First-principles data

zirconium(IV) oxide in P4_2/nmc, +2.4% strain applied along the [001] axis by RPBE -> cell volume per atom 12.1 Å^3/atom; vs expt.: unstrained ZrO2 (P42/nmc): volume 11.13 Å³/atom (diffraction)
ordered Na0.25Li0.75Ta0.5Nb0.5O3 in Cm by PBE -> cell volume per atom 15.1 Å^3/atom
Cu3 Ni3 Sn2 in Pmm2 by PET-OMAD-S (machine-learned potential) -> cell volume per atom 13.0 Å^3/atom
ordered Mg0.5Cd0.5F2 in Cmmm by PBEsol -> cell volume per atom 13.1 Å^3/atom